DFT results

formula  symmetry  system  method  remark  maximum zone-center phonon frequency (no LO-TO splitting) [cm⁻¹]  experiment
Mg2Hg5S7  R3m  -  PBEsol  without LO-TO splitting  357  -
ScZrRh2  Fm-3m  -  HSE06  without LO-TO splitting  248  -
Pt<sub>2</sub>Cu<sub>2</sub>AsPS<sub>4</sub>  #8  external pressure of 8 GPa  r²SCAN  without LO-TO splitting  471  -
CdSnS2  P4/mmm  on the lattice of CdPbS2  HSEsol  without LO-TO splitting  170  -
YNbSn  P4/nmm  -  PET-MAD-S 1.6 (machine-learned potential)  without LO-TO splitting  193  -
AcAgOSe  #129  -  HSE06  without LO-TO splitting  428  -
Sr<sub>2</sub>TiRuO<sub>6</sub>  #87  -  PBEsol  without LO-TO splitting  801  -
NiPbO3  R3c  -  PET-OMat-S (machine-learned potential)  doubtful: it relaxed to a cell whose proportions differ from the given one's by over 8%; without LO-TO splitting  538  -
γ-TeO<sub>2</sub>  -  uniaxial [100] strain of -2.4%  r²SCAN  without LO-TO splitting  813  unstrained TeO2 (P43212): highest zone-centre phonon 786 cm⁻¹ (single crystal, 85 K, Raman scattering)
Fr<sub>2</sub>MoCuI<sub>6</sub>  #225  external pressure of 1.5 GPa  HSE06  not the ground state; without LO-TO splitting  182  -
Sc<sub>6</sub>As<sub>3</sub>TeSe<sub>2</sub>  #12  -  PBEsol  without LO-TO splitting  282  -
InVO2  R-3m  +3% shear strain between [0001] and [1-100]  r²SCAN  without LO-TO splitting  501  -
ordered Ga<sub>0.75</sub>Al<sub>0.25</sub>As<sub>0.5</sub>P<sub>0.5</sub>  #25  -  PBEsol  without LO-TO splitting  419  -
LiO2Cl  Cmcm  at 1 GPa  rev-vdW-DF2  doubtful: the differences between the cells may be largely numerical noise or rounding; without LO-TO splitting  756  -
ordered Ta<sub>0.25</sub>Nb<sub>0.75</sub>VAl  #25  +1% (001) biaxial strain, out-of-plane dimension fixed  PET-MAD-S 1.6 (machine-learned potential)  without LO-TO splitting  502  -
NaAlAsH  #186  uniaxial [11-20] strain of -2%  PBEsol  without LO-TO splitting  1603  -
SnSi<sub>4</sub>Ge<sub>2</sub>C  #8  -4.5% isotropic strain within the (001) plane  GFN1-xTB (tight binding)  without LO-TO splitting  673  -
ordered Hf<sub>0.5</sub>Zr<sub>0.5</sub>AsS  #44  -  PET-MAD-S 1.6 (machine-learned potential)  without LO-TO splitting  315  -
TiWP  #59  -  PBEsol  without LO-TO splitting  400  -
WNi<sub>4</sub>  #166  -  PBEsol  without LO-TO splitting  290  -
Sr2OsGa  R3m  -  PBEsol  without LO-TO splitting  243  -
SnSi5  P3m1  -  PBEsol  without LO-TO splitting  482  -
TlNbOBr4  C2  +1.8% shear strain between [010] and [100]  rVV10  without LO-TO splitting  645  -
CdI2-type SiS<sub>2</sub>  -  under uniaxial strain of +1% in the [11-20] direction, other dimensions fixed  HSE06+D3  without LO-TO splitting  590  unstrained SiS2 (bulk chain structure of edge-sharing tetrahedra, Ibam): highest zone-centre phonon 630 cm⁻¹ (Raman)
Ni2In2Sb  P-3m1  on the lattice of Au2In2Sb  HSE06  without LO-TO splitting  195  -
ordered Ta<sub>1.5</sub>Nb<sub>0.5</sub>Rh<sub>2</sub>In  #38  -0.8% isotropic strain within the (010) plane  r²SCAN  without LO-TO splitting  247  -
CaCo<sub>2</sub>Si<sub>2</sub>N  #139  -  LDA  without LO-TO splitting  985  -
Tl<sub>3</sub>TeBr  #12  -1.5% isotropic strain within the (100) plane  SevenNet-l3i5 (machine-learned potential)  without LO-TO splitting  100  -
Co<sub>2</sub>LiSn  #225  -  HSE12s  doubtful: a missing or small moment may come from starting with too little spin, or none; without LO-TO splitting  439  -
Sr<sub>2</sub>AuAs  #166  -  PBEsol  without LO-TO splitting  150  -
Ba2CrSbO6  Fm-3m  +1.5% biaxial strain in the (111) plane, other dimensions held  PBE0  without LO-TO splitting  731  -
SrPbF<sub>6</sub>  #225  -  SevenNet-0 (machine-learned potential)  without LO-TO splitting  497  -